We ran HSE06@PBE on vacancy-ordered double perovskite PtCs2Cl6 and found that its calculated band-gap energy is 3.41 eV. Measurements on it find an optical gap of 2.16 eV (powder).

When the GaSb(110) surface (13.0-Å-thick slab) is calculated with DFT (PBE), the calculated band-gap energy is 0.52 eV. Experiment gives bulk GaSb (zinc blende, F-43m) a band gap of 0.73 eV (300 K, direct).

We ran hybrid DFT (HSE06) on the Zn2Hg2Se2TeS(11-20) surface (#160) (10.7-Å-thick slab) and found that its calculated band-gap energy is 1.59 eV.

We ran HSEsol on the Li3Cl2I(100) surface (#139) (11.6-Å-thick slab) and found that its calculated band-gap energy is 4.16 eV.